Task: estimate the PBEsol result for cubic Ag-Ni-Sn compound Ag$_{2}$NiSn [Fm$\bar{3}$m, #225].
Answer: volume per atom 16.2 A^3/atom

Q: What does LDA give for cubic barium hafnium zirconium oxide Ba$_{2}$HfZrO$_{6}$ [Fm$\bar{3}$m, #225]?
A: The volume per atom is 14.2 A^3/atom.

Q: What does PET-MAD-S 1.6 (machine-learned potential) give for hexagonal Al$_{2}$BN$_{3}$ [P6$_{3}$mc, #186] (under 12 GPa pressure)?
A: The volume per atom is 8.5 A^3/atom.

Task: estimate the PBE result for AgCrSSe [R3m] (at 3 GPa).
Answer: volume per atom 19.2 A^3/atom

Task: estimate the EAM (force field) result for trigonal W-Mo compound WMo$_{2}$ [P$\bar{3}$m1, #164] (uniaxial strain ∥ [0001]: +1.5%).
Answer: volume per atom 15.9 A^3/atom

Task: estimate the PET-MAD-S 1.6 (machine-learned potential) result for rhombohedral PbGe$_{2}$C [R3m, #160] (biaxial ε$_{∥}$ = -1.6%, (11$\bar{2}$0) plane).
Answer: volume per atom 20.5 A^3/atom

Task: estimate the WC result for phenacite-type Ge$_{3}$N$_{4}$.
Answer: volume per atom 12.7 A^3/atom

Q: What does MACE-MPA-0 (machine-learned potential) give for Hf4CrN5 [I4/m]?
A: The volume per atom is 11.2 A^3/atom.

Q: What does rVV10 give for trigonal Ge$_{5}$C$_{7}$ [P3m1, #156]?
A: The volume per atom is 11.9 A^3/atom.

Q: What does PBE give for NbVO5 [Cm] (at 12 GPa)?
A: The volume per atom is 12.5 A^3/atom.

Task: estimate the SevenNet-0 (machine-learned potential) result for orthorhombic calcium aluminum hafnium oxide CaAl$_{2}$HfO$_{6}$ [Imm2, #44].
Answer: volume per atom 10.2 A^3/atom

Task: estimate the PET-OMat-S (machine-learned potential) result for orthorhombic Ru-Co compound Ru$_{7}$Co [Amm2, #38].
Answer: volume per atom 13.4 A^3/atom

Task: estimate the MACE-MPA-0 (machine-learned potential) result for alpha-cristobalite SiO$_{2}$.
Answer: volume per atom 15.5 A^3/atom
Measurements on SiO2 (P41212) find a volume of 14.35 Å³/atom (diffraction).

Task: estimate the SCAN result for RuPt2Ni [P4/mmm] (-2.4% uniaxial strain along [110]).
Answer: volume per atom 13.2 A^3/atom

Q: What does PBEsol give for ZrNb4VN6 [P3m1] (at 4 GPa)?
A: The volume per atom is 10.2 A^3/atom.

Q: What does SevenNet-0+D3(BJ) (machine-learned potential) give for orthorhombic Zn$_{3}$CdS$_{2}$Se$_{2}$ [Cmm2, #35] (biaxial ε$_{∥}$ = +1.6%, (100) plane)?
A: The volume per atom is 22.8 A^3/atom.

Task: estimate the r2SCAN+D3(BJ) result for trigonal bismuth sulfide BiS$_{2}$ [P$\bar{3}$m1, #164].
Answer: volume per atom 23.6 A^3/atom

Task: estimate the PBEsol result for rhombohedral hafnium niobium nitride Hf$_{3}$Nb$_{2}$N$_{5}$ [R$\bar{3}$m, #166] (under 3 GPa pressure).
Answer: volume per atom 10.9 A^3/atom

Q: What does AM05 give for rhombohedral GeSe?
A: The volume per atom is 22.1 A^3/atom.
As measured, GeSe (Pnma) has a volume of 22.91 Å³/atom (diffraction).

Task: estimate the PBEsol result for cubic Co-Rh-Pd-Sn compound CoRhPdSn [F$\bar{4}$3m, #216] (under 15 GPa pressure).
Answer: volume per atom 13.8 A^3/atom

Task: estimate the GFN1-xTB (tight binding) result for hexagonal W$_{2}$S$_{3}$Se [P$\bar{6}$m2, #187] (remark: doubtful: it relaxed to a cell whose proportions differ from the given one's by over 8%).
Answer: volume per atom 17.4 A^3/atom

Q: What does PET-MAD-S 1.6 (machine-learned potential) give for monoclinic SnSi$_{2}$O$_{6}$ [C2, #5] (biaxial ε$_{∥}$ = -0.8%, (001) plane)?
A: The volume per atom is 14.1 A^3/atom.

Task: estimate the PBEsol result for monoclinic silver copper oxide Ag$_{2}$CuO$_{3}$ [C2/c, #15] (uniaxial strain ∥ [100]: +3%).
Answer: volume per atom 13.0 A^3/atom

Q: What does EAM (force field) give for TaAg3 [Pm-3m] (-3% uniaxial strain along [111])?
A: The volume per atom is 16.9 A^3/atom.